Simulation summary

Q: What does r²SCAN+SOC give for Nb3CAs (Cmcm)?
A: The formation energy is -0.70 eV/atom.

Task: estimate the SevenNet-0 (machine-learned potential) result for ordered Hg0.2Mg0.4Zn0.4S0.2Te0.8 (#1).
Answer: formation energy -0.64 eV/atom

Task: estimate the MS1 result for HfVIr6 (#225) (remark: doubtful: it includes the strain energy of another functional's geometry).
Answer: formation energy -0.66 eV/atom

Task: estimate the r2SCAN meta-GGA result for ordered Rb0.5Li0.5HBrCl (#5) (C2 ordering, 22% unlike pairs).
Answer: formation energy -1.26 eV/atom

Q: What does MACE-MPA-0 (machine-learned potential) give for AuCu2Al (#123)?
A: The formation energy is -0.22 eV/atom.

Q: What does r2SCAN meta-GGA give for MnPtNiGa (#216) (remark: doubtful: it includes the strain energy of another functional's geometry)?
A: The formation energy is -0.53 eV/atom.

Q: What does N12 give for CaLaCu2Si4 (#38)?
A: The formation energy is -0.57 eV/atom.

Task: estimate the SevenNet-l3i5 (machine-learned potential) result for Mg2NCl (#187) (remark: doubtful: it includes the strain energy of another functional's geometry).
Answer: formation energy -0.52 eV/atom

Q: What does r²SCAN+D3(BJ) give for NbMoSe4 (#51)?
A: The formation energy is -0.85 eV/atom.

Task: estimate the r2SCAN meta-GGA result for Ba2AuAg3Sn4 (#115).
Answer: formation energy -0.46 eV/atom

Q: What does RPA@r²SCAN give for LiTiCoSn (#216) (remark: doubtful: it includes the strain energy of another functional's geometry)?
A: The formation energy is -0.45 eV/atom.

Q: What does HSE06 hybrid DFT give for SrAg2Pb2 (P4/nmm)?
A: The formation energy is -0.25 eV/atom.

Q: What does SOGGA give for Sn2TeSe6 (C2/m) (remark: doubtful: it includes the strain energy of another functional's geometry)?
A: The formation energy is -0.25 eV/atom.

Q: What does DFT (PBEsol) give for Nb3SiC (#63)?
A: The formation energy is -0.73 eV/atom.

Q: What does RPA@r²SCAN give for TiAuZn2 (#123)?
A: The formation energy is -0.23 eV/atom.

Task: estimate the SevenNet-0 (machine-learned potential) result for Au2CdGeSe2Te2 (#42).
Answer: formation energy -0.24 eV/atom

Q: What does TM give for Y2MnZrS6 (#146) (remark: doubtful: it includes the strain energy of another functional's geometry)?
A: The formation energy is -1.69 eV/atom.

Q: What does r2SCAN meta-GGA give for Ag2AuCu5 (#74)?
A: The formation energy is 0.05 eV/atom.

Task: estimate the HSE06 hybrid DFT result for CdHg2ZnTe4 (I-4).
Answer: formation energy -0.43 eV/atom

Q: What does SevenNet-l3i5 (machine-learned potential) give for MnCu5P (#123) (remark: doubtful: it relaxed to a cell whose proportions differ from the given one's by over 8%)?
A: The formation energy is 0.07 eV/atom.

Q: What does LAK give for NbNi3 (#166) (remark: doubtful: it includes the strain energy of another functional's geometry)?
A: The formation energy is -0.09 eV/atom.
In the lab, NbNi3 (Pmmn) shows a formation enthalpy of -130 kJ/mol (give or take 0.049, by calorimetry).

Q: What does PET-OMat-S (machine-learned potential) give for AgNiI4 (#5) (remark: doubtful)?
A: The formation energy is -0.23 eV/atom.

Q: What does TPSS give for ordered Hf0.5Zr0.5B (#123)?
A: The formation energy is -0.43 eV/atom.

Task: estimate the DFT (PBEsol) result for MnFe3Si4 (#146).
Answer: formation energy -0.62 eV/atom

Task: estimate the HSE06 hybrid DFT result for Na2HgBr4 (Cmmm) (remark: doubtful: it includes the strain energy of another functional's geometry).
Answer: formation energy -1.25 eV/atom

Q: What does LAK give for InB2N2As (#42) (remark: doubtful: it includes the strain energy of another functional's geometry)?
A: The formation energy is -0.26 eV/atom.

Task: estimate the N12 result for MnFe3PtNi3 (#8) (remark: not the ground state; doubtful: it includes the strain energy of another functional's geometry).
Answer: formation energy 0.02 eV/atom

Q: What does rVV10 give for LaRuAuGa2 (#129)?
A: The formation energy is -0.50 eV/atom.

Q: What does RPA@r²SCAN give for LiTiRhSn (#216) (remark: doubtful: it includes the strain energy of another functional's geometry)?
A: The formation energy is -0.72 eV/atom.

Task: estimate the r²SCAN+D3(BJ) result for InGa2Te4 (#6).
Answer: formation energy -0.31 eV/atom

Q: What does MS0 give for HgTi2C (#166) (remark: doubtful: it includes the strain energy of another functional's geometry)?
A: The formation energy is -0.69 eV/atom.

Q: What does PET-OMat-S (machine-learned potential) give for NbFe2 (#227)?
A: The formation energy is -0.13 eV/atom.
In experiments on NbFe2 (P63/mmc), the formation enthalpy is -14.7 kcal/mol (298 K).